Compound	Space group	Case	Method	Remark	Result	lab value
In2 P2 S2 Se1 Te5	P1	-0.5% uniaxial strain parallel to [010]	DD-RSH-CAM	-	calculated lowest direct band-gap energy E$_{dir}$ 1.533 eV	-
F1 H2 Tl3	I4/mmm	-	GW (G0W0@r2SCAN)	-	calculated lowest direct band-gap energy E$_{dir}$ 1.693 eV	-
S1 Se3 Zn4	P3m1	pressure: 3 GPa	hybrid DFT (HSE06)	-	calculated lowest direct band-gap energy E$_{dir}$ 2.626 eV	-
Cd1 S3 Te1 Zn3	P3m1	-	hybrid DFT (HSE06)	-	calculated lowest direct band-gap energy E$_{dir}$ 1.132 eV; harmonic average of the effective mass of holes over crystal directions 0.323 m_0	-
Be2 S1 Se1	P$\bar{4}$m2	pressure: 1.5 GPa	DFT-PBEsol	-	calculated lowest direct band-gap energy E$_{dir}$ 2.497 eV	-
In2 S1 Te2	Imm2	-	HISS	-	calculated lowest direct band-gap energy E$_{dir}$ 2.279 eV	-
Li1 S1 Sb1	C2/m	pressure: 3 GPa	HISS	doubtful	calculated lowest direct band-gap energy E$_{dir}$ 0.912 eV	-
CsRb2Au3Br6	C2/m	on the lattice of CsK2Au3Br6	DFT (r2SCAN)	-	calculated lowest direct band-gap energy E$_{dir}$ 3.716 eV	-
wurtzite-derived Mg$_{2}$PN$_{3}$	-	+2% biaxial strain parallel to (100), zero out-of-plane strain	DD-RSH-CAM	-	calculated lowest direct band-gap energy E$_{dir}$ 6.597 eV	-
Mg1 Pb2 S2 Se1	I4/mmm	pressure: 4 GPa	DFT-PBEsol	-	calculated lowest direct band-gap energy E$_{dir}$ 0.945 eV	-
Ca6 Ge2 O1	Fm$\bar{3}$m	-	DFT (r2SCAN)	-	calculated lowest direct band-gap energy E$_{dir}$ 0.589 eV	-
chalcopyrite MgSiP2	I-42d	+1.5% shear strain between [100] and [001]	AM05	-	calculated lowest direct band-gap energy E$_{dir}$ 1.211 eV	unstrained MgSiP2 (chalcopyrite, I-42d): band gap 2.03 eV
RbTaO3	Pm-3m	-	hybrid DFT (HSE06)	-	calculated lowest direct band-gap energy E$_{dir}$ 3.870 eV	-
Ba1 Ca1 Ga4 O8	Imm2	pressure: 10 GPa	HISS	-	calculated lowest direct band-gap energy E$_{dir}$ 6.132 eV	-
Cd1 Pb6 Se7	I4/mmm	-0.5% (110) biaxial strain	DFT (r2SCAN)	-	calculated lowest direct band-gap energy E$_{dir}$ 0.773 eV	-
As1 La1 S1 Sr1	R3m	[11$\bar{2}$0], [0001] shear strain component = +5.4%	DFT (LDA)	-	calculated lowest direct band-gap energy E$_{dir}$ 0.892 eV	-
Ge1 Pb4 Se2 Te3	R3m	in the Pb$_{4}$SnSe$_{2}$Te$_{3}$ lattice	DFT-PBEsol	-	calculated lowest direct band-gap energy E$_{dir}$ 0.505 eV	-
SrSiN2	I-42d	-	revM06	-	calculated lowest direct band-gap energy E$_{dir}$ 6.456 eV	SrSiN2 (P21/c): band gap 4.2 eV (powder, diffuse reflectance)
Cd2 Hg1 Se3	Cc	+0.75% (001) biaxial strain	DFT (r2SCAN)	-	calculated lowest direct band-gap energy E$_{dir}$ 0.397 eV	-
Ba1 Ca1 O1 Se1	P6$_{3}$mc	-	DFT (LDA)	-	calculated lowest direct band-gap energy E$_{dir}$ 2.947 eV	-
In3GaP2Sb2	C2	+2% biaxial strain in the (100) plane	LMBJ	-	calculated lowest direct band-gap energy E$_{dir}$ 0.644 eV	-
Cu2 Se1 Sn1 Te3 Zn1	Cm	+2% (001) biaxial strain	hybrid DFT (HSE06)	doubtful	calculated lowest direct band-gap energy E$_{dir}$ 0.506 eV	-
Ba2 Lu2 O5	P4/mmm	pressure: 8 GPa	hybrid DFT (HSE06)	-	calculated lowest direct band-gap energy E$_{dir}$ 3.567 eV	-
Ag2 Mg1 Se4 Sn1	I$\bar{4}$2m	+1% biaxial strain parallel to (100), zero out-of-plane strain	HSEsol	-	calculated lowest direct band-gap energy E$_{dir}$ 0.951 eV; E$_{strained}$ − E$_{unstrained}$ 1.789 meV/atom; ⟨σ$_{∥}$⟩ (tension positive) 1.056 GPa	-